First-principles data

When CsI$_6$LaNa$_2$ [#146] is calculated with SevenNet-l3i5+D3(BJ) (machine-learned potential), the atomic volume is 43.4 Å3/atom.
When AuCd-type IrMo ([001] axis strained uniaxially by -3%) is calculated with r²SCAN+SOC, the atomic volume is 14.5 Å3/atom. In experiments on unstrained IrMo (Pmma), the volume is 14.64 Å³/atom (diffraction).
When Hf$_2$S$_2$Se$_4$Ti [#12] is calculated with DFT (r2SCAN) (remark: doubtful: it includes the strain energy of another functional's geometry), the heat of formation is -1.54 eV per atom.
When CCsFO$_3$Sr [#187] is calculated with SevenNet-0 (machine-learned potential), the atomic volume is 18.2 Å3/atom.